Computed values

cubic perovskite RbCoF3
functional: optB88-vdW
spin moment of Co: 2.50 μB
observed: RbCoF3 (phase not stated): ordered moment = 3 μB (for Co, 4.2 K)

CoTa2O6 (P42/mnm)
functional: r²SCAN0
spin moment of Co: 2.67 μB

spinel CoCr2O4 (Fd-3m)
functional: vdW-DF2
spin moment of Co: 2.27 μB
spin moment of Cr: 2.39 μB

rutile-type CoF2
functional: B3LYP
spin moment of Co: 2.64 μB
observed: ordered moment = 2.57 μB (rutile, powder, for Co, neutron diffraction)